According to GGA-PBEsol, Ti2Nb3CN4 (Immm) (+2.4% biaxial strain in the (010) plane, other dimensions held) has a mean distance to the nearest neighbour of 2.163 Å, a shortest distance from N to its first shell of neighbours of 2.163 Å and a longest distance from N to its first shell of neighbours of 2.247 Å.
As measured, SnCu2Tl2S4 (Ibam) has a volume of 22.58 Å³/atom (175 K, diffraction). According to GGA-PBEsol, orthorhombic SnCu2Tl2S4 (Ibam) has a volume of 21.9 Å³ per atom.